Ti3Ni (space group P4/mmm) by PBEsol => volume 14.7 Å³/atom
scheelite-type calcium molybdate (space group No. 88) by r2SCAN => volume 13.0 Å³/atom; vs experiment: volume 12.98 Å³/atom (diffraction)
PNF2 (space group Cmc21) by rVV10 => volume 13.7 Å³/atom; vs experiment: volume 14.20 Å³/atom (diffraction)
CaIrZn₂ intermetallic (space group No. 63) by HSE06 => volume 19.7 Å³/atom
RuPt4Al2 (space group I4mm) by PBEsol => volume 14.7 Å³/atom
Ta₂Ga intermetallic (space group No. 139) by PBEsol => volume 16.7 Å³/atom
Ga₂Cu₂Te₃S (space group No. 5) by PBEsol => volume 24.4 Å³/atom
Ti2Mo6Al (space group C2/m) by PBEsol => volume 15.3 Å³/atom
Ag₂CuAl₂ intermetallic (space group No. 160) by r2SCAN => volume 15.5 Å³/atom
CoPd₄Ni₃ intermetallic (space group No. 156) by PBEsol => volume 12.7 Å³/atom
TaNi₆Cu₅ intermetallic (space group No. 10) by EAM (force field) => volume 11.6 Å³/atom
MgHfSb (magnesium hafnium antimonide) (space group No. 69) by PET-OMat-S (machine-learned potential) => volume 23.2 Å³/atom